Calculated properties

cubic perovskite BaNbO₃ (Pm-3m, No. 221), at 12 gigapascals / vdW-DF-cx / atomic volume: 13 Å³/atom [experiment: BaNbO3 (Pm-3m) at ambient pressure: volume = 13.18 Å³/atom (diffraction)]
NbMnIn (P6₃/mmc, No. 194) / r2SCAN meta-GGA (remark: without LO-TO splitting) / ω_max(Γ): 226 cm-1
AlB2-type chromium diboride / r2SCAN meta-GGA / electronic DOS in a window of about ±0.2 eV centered on the Fermi energy: 0.393 states/eV per atom / average Fermi velocity: 3.272 10⁵ m/s / spin polarization around the Fermi energy: 68.58 % / maximum spin magnetic moment on a single atom: 2.169 Bohr magnetons [experiment: ordered moment = 0.5 μB (hexagonal C32 (AlB2-type), single crystal, for Cr, neutron scattering)]
PtPd₂Tl (P4/mmm, No. 123), biaxially strained by -0.8% in the (001) plane / r2SCAN meta-GGA / lattice parameter a: 4.079 angstrom / c: 3.999 angstrom / volumetric mass density: 15.28 g/cm³ / average nearest-neighbor distance: 2.856 angstrom / minimum distance from Pd to its nearest neighbors: 2.856 angstrom / maximum first-shell bond length around palladium: 2.884 angstrom
SnSSe (Ima2), Ima2 order with 71% unlike pairs / AFQMC / atomisation energy per atom: 3.365 eV atom⁻¹
Hg3SeTe2 (Cm), Cm order / DFT-LDA (remark: doubtful: it includes the strain energy of another functional's geometry) / energy relative to the ordered Cc structure: 4.648 meV/atom
Tl₅AuO₂Se (P4/mmm, No. 123) / r2SCAN meta-GGA / atomic volume: 29 Å³/atom
Na2HI (P4/mmm) / r2SCANh / theoretical electronic band gap: 3.9 eV
Fe₆ZnGe (P4/mmm, No. 123) / PET-OMat-S (machine-learned potential) / lowest optical phonon frequency at Γ (imaginary shown as negative): 145.1 cm-1
MgIn₇La₄Pt₂Li₂ (P1, No. 1), biaxially strained by -1.5% in the (001) plane / r2SCAN meta-GGA / strain along the (001) plane normal: 1.321 %
CdHgZn₆Te₈ (Cm, No. 8) / PET-OMAD-S (machine-learned potential) / atomic volume: 30 Å³/atom
Ca2CdO3 (Immm) / DFT (PBEsol) / ΔHf: -2.4 eV atom⁻¹
HfWN₂ (P-6, No. 174), biaxially strained by +0.8% in the (10-10) plane / DFT-LDA / atomic volume: 11 Å³/atom
Ba₆Tc₂N₆O (R-3, No. 148) / PET-OMat-S (machine-learned potential) / atomic volume: 23 Å³/atom
CsRb₃Rh₂Sb₄ (Amm2, No. 38) / DFT (PBEsol) / atomic volume: 34 Å³/atom
MgCd₂Se₃ (P3m1, No. 156), with the lattice vectors of MgCd₂S₃ / HSE06@PBE / theoretical electronic band gap: 2.2 eV
CsRb₂AsO₄ (I-42m, No. 121) / optB88-vdW / CBM effective mass: 0.42 m_e
Y₄TiSb₅ (I4/m, No. 87) / r2SCAN meta-GGA / theoretical electronic band gap: 0.0 eV
Co3Sn4 (R-3m) / r2SCAN meta-GGA / ΔHf: 0.2 eV atom⁻¹
W3S5Se (P3m1) / GFN1-xTB (tight binding) (remark: doubtful: it relaxed to a cell whose proportions differ from the given one's by over 8%) / lowest optical phonon frequency at Γ (imaginary shown as negative): 21.35 cm-1
LaY₂RhPd₂Si₃ (Amm2, No. 38) / r2SCAN meta-GGA / atomic volume: 19 Å³/atom
sodium oxide (R-3m, No. 166) / HSE06 hybrid DFT / atomic volume: 17 Å³/atom [experiment: Na2O (Fm-3m): volume = 14.25 Å³/atom (diffraction)]
FeSnAl (I4mm, No. 107) / DFT-LDA / ΔHf: -0.1 eV atom⁻¹
Zr₂N₂O (I4/mmm, No. 139), biaxially strained by +3% in the (100) plane, cell otherwise fixed / SCAN+rVV10 / ΔE vs. the undeformed cell: 33.23 meV/atom / mean biaxial stress (tension positive): 9.765 GPa